First-principles data

According to PET-OMAD-S (machine-learned potential), HgPbS2 (#115) has a lowest zone-centre optic mode frequency (negative when imaginary) of 12.45 cm^-1.
At the HSE06 level, LiFeF6 (#149) shows an average volume per atom of 11.5 Å³/atom.
At the PBEsol level, ZrRuPdSi2 (#119) shows a C33 of 339.5 GPa, a C44 of 79.04 GPa, a ħω_p (directional average) of 4.857 eV, an in-plane Drude plasma frequency of 4.208 eV, an intraband plasma frequency ωp (E ∥ c) of 5.948 eV and a ρ0λ averaged over transport directions of 12.39 10⁻¹⁶ Ω m².
According to HSE06, ZrCu2 (#63) has a DOS near EF (about ±0.2 eV) of 0.724 states/eV per atom.
According to BLYP, CaHgF4 (#123) has a formation enthalpy of -3.15 eV/atom.
According to MACE-MPA-0 (machine-learned potential), VCr3 (#71) has a lowest zone-centre optic mode frequency (negative when imaginary) of 214.5 cm^-1.
According to PBEsol, rock-salt TlBr (#225) has a bulk modulus K of 21 GPa. In experiments on TlBr (Pm-3m), the bulk modulus is 22.46 GPa.
At the HSEsol level, LaAs2 (#11) shows a computed band gap Eg of 0.00 eV.
At the r2SCAN level, Sb2Al3P5 (#119) (at 3 GPa) shows an average volume per atom of 22.5 Å³/atom.
At the HISS level, CoNiHg2 (#123) (remark: not the ground state) shows a computed band gap Eg of 0.00 eV.
At the r2SCAN level, Mg3CdO4 (#65) (at 10 GPa) shows a lowest zone-centre optic mode frequency (negative when imaginary) of 168.0 cm^-1, a lattice thermal conductivity at 300 K, averaged over x, y and z of 14.16 W/(m K) and an average κL at 300 K (isotopically pure) of 14.81 W/(m K).
According to PET-OMat-S (machine-learned potential), NaGeAs (#156) has a lowest zone-centre optic mode frequency (negative when imaginary) of 81.65 cm^-1.
At the LDA level, KSrTlCl6 (#149) (remark: doubtful) shows a reciprocal of the direction-averaged inverse hole effective mass of 6.101 m_e.
According to PET-OMat-S (machine-learned potential), ScRhFeCd (I-4m2) has an average volume per atom of 16.6 Å³/atom.
At the PBEsol level, CrB4 (#71) (+0.8% biaxial strain in the (001) plane) (remark: without LO-TO splitting) shows a highest phonon wavenumber at q = 0 (without LO–TO splitting) of 955 cm^-1.
At the MS1 level, IrPt (#129) shows a DOS near EF (about ±0.2 eV) of 1.008 states/eV per atom and a Fermi-surface average of vF of 4.919 10⁵ m/s.
According to r2SCAN, CaLaZnNbO6 (#1) (remark: doubtful) has a reciprocal of the direction-averaged inverse hole effective mass of 0.734 m_e.
According to HSE06, Ga2Al2N3As (#8) has an average volume per atom of 13.5 Å³/atom.
According to PET-MAD-S 1.6 (machine-learned potential), Mg4ScAg (#123) has a Hill shear modulus of 24.14 GPa, an E_VRH of 62.09 GPa, a C11 of 74.21 GPa, a C12 of 32.23 GPa, a C13 of 44.42 GPa and a C33 of 49.76 GPa.
At the r2SCAN level, RbLiBr2 (#71) (+0.75% uniaxial strain along [100]) shows a lowest zone-centre optic mode frequency (negative when imaginary) of 27.06 cm^-1, an average electronic part of the relative permittivity of 2.599 and an isotropically averaged refractive index n(λ → ∞) of 1.612.
According to BEEF-vdW, D019 WCo3 (-3% biaxial strain in the (10-10) plane) has a DOS near EF (about ±0.2 eV) of 0.637 states/eV per atom, a near-EF spin polarization of -25.91 % and a maximum local spin moment of 0.383 Bohr magnetons.
At the MACE-MPA-0 (machine-learned potential) level, Sc3InO (#47) shows a Hill shear modulus of 50.46 GPa, an E_VRH of 126.1 GPa, an isotropic Poisson ratio (VRH) of 0.250, a longitudinal sound speed in the polycrystalline material of 5.595 km s⁻¹, an aggregate shear-wave velocity VS of 3.232 km s⁻¹ and an elastic Debye temperature θD of 405.6 K.
At the PBEsol level, anatase (TiO2) (+0.8% uniaxial strain along [001]) shows a lowest zone-centre optic mode frequency (negative when imaginary) of 137.0 cm^-1, a lattice thermal conductivity at 300 K, averaged over x, y and z of 9.312 W/(m K) and a lattice thermal conductivity in the c direction at 300 K of 6.402 W/(m K). Experiment gives TiO2 (I41/amd) a thermal conductivity of 4.3 W/(m K) (film, 345 nm, along c, 295 K, time-domain thermoreflectance). Experiment gives TiO2 (anatase, I41/amd) a thermal conductivity of 5.7 W/(m K) (300 nm polycrystalline sputtered film, through-thickness, electrical conductivity below 3 S/m, pulsed light heating thermoreflectance).
At the AM05 level, Hf3Sb (#223) shows an average volume per atom of 20.7 Å³/atom.